DFT results

Compound	Symmetry	System	Functional	Remark	net spin moment [μB/atom]	measured
orthorhombic TiV2NbO8	Cmmm, no. 65	+2.4% biaxial strain in the (100) plane	HSE06	-	0.25	-
MoTiTe4	P4/mmm	-	PBEsol	-	0.39	-
tetragonal MnFe6Pt2Ni	P4mm, no. 99	-	PBEsol	doubtful	1.52	-
V2SO6	P42/mnm	-	r2SCAN	-	0.22	-
hexagonal NiCu	P-6m2, no. 187	-	PBE	-	0.10	-
R-manganese dioxide	-	-	PBE+U	-	0.00	-
MnFeP2O6	Cm	on the lattice of MnFeAs2O6	PBE	-	0.87	-
rhombohedral ZnMn4O8	R-3m, no. 166	-	WC	-	0.88	-
hexagonal Co3NiCu3Hg	P-6m2, no. 187	on the lattice of Co3NiCu3Zn	LDA (VWN)	-	0.57	-
orthorhombic Co3Cu3Sn2	Pmm2, no. 25	+2.4% uniaxial strain along [100]	PBE	-	0.40	-
tetragonal TiMoPt3Co3	P-4m2, no. 115	-	PBEsol	-	0.15	-
RuNbO4	Cmmm	-1.2% biaxial strain in the (001) plane	r2SCAN	-	0.19	-
trigonal Fe3Co4Ni2Si3	P-3m1, no. 164	+2% biaxial strain in the (0001) plane	optB88-vdW	-	1.14	-
hexagonal BaVSe3	P63/mmc, no. 194	spins ferromagnetic	LDA	-	0.14	-
hexagonal Fe2AsBr	P-6m2, no. 187	at 5 GPa	rev-vdW-DF2	-	0.86	-
tetragonal HfVN2	P4/mmm, no. 123	-	LDA	not the ground state	0.09	-
orthorhombic Mn5FeSn2	Amm2, no. 38	-	PBEsol	-	1.21	-
L10 NiFe	-	+1% biaxial strain in the (001) plane	r2SCAN	-	1.77	unstrained Fe0.5Ni0.5 (alloy, Fm-3m): saturation moment per atom 1.65 μB (magnetisation)
monoclinic MnZnAl4Te8	C2, no. 5	+0.5% biaxial strain in the (001) plane	PBEsol	-	0.36	-
orthorhombic NbMo3O8	C222, no. 21	-	PBE	-	0.53	-
cubic V6AlSb	Pm-3, no. 200	on the lattice of V6AlAs	LDA	-	0.00	-
orthorhombic MgCuF4	Cmmm, no. 65	-	PBE	-	0.17	-
NaV2O5	Pmn21	-	PBE+U	-	0.12	-
rhombohedral SrTi2HfO6	R32, no. 155	-	BLYP	-	0.15	-